1. YGa (Cmcm): r2SCAN+D4 magnetic moment 0.1 μB/atom
2. magnetite (Fe3O4): PBE magnetic moment 0.6 μB/atom; vs expt.: saturation moment per atom = 0.6 μB (spinel, from saturation magnetisation)
3. CeCu2Si2 (I4/mmm): r2SCAN0 (remark: in its own antiferromagnetic order) magnetic moment 0.0 μB/atom
4. TiCoSn (F-43m): optB88-vdW magnetic moment 0.3 μB/atom; vs expt.: saturation moment per atom = 0.119 μB (C1_b half-Heusler)
5. rock-salt VN (Fm-3m): MS2 (remark: in its own antiferromagnetic order) magnetic moment 0.0 μB/atom
6. rhombohedral CrBr3: PBE0 magnetic moment 0.8 μB/atom; vs expt.: net moment = 0.75 μB/atom (by SQUID magnetometry, on single crystals)
7. FeB-type LaSi (Pnma): LDA magnetic moment 0.0 μB/atom
8. monoclinic KYbW2O8: BEEF-vdW magnetic moment 0.1 μB/atom
9. rock-salt EuS (Fm-3m): RPBE magnetic moment 3.5 μB/atom; vs expt.: saturation moment per atom = 3.5 μB (NaCl type, low temperature)
10. rock-salt TiN: r2SCANh magnetic moment 0.0 μB/atom
11. GdPd3 (Pm-3m): rev-vdW-DF2 (remark: in its own antiferromagnetic order) magnetic moment 0.0 μB/atom; vs expt.: saturation moment per atom = 1.75 μB (cubic AuCu3 type, 1.8 K, isothermal magnetisation)
12. GaMo4S8 (F-43m): vdW-DF2 magnetic moment 0.1 μB/atom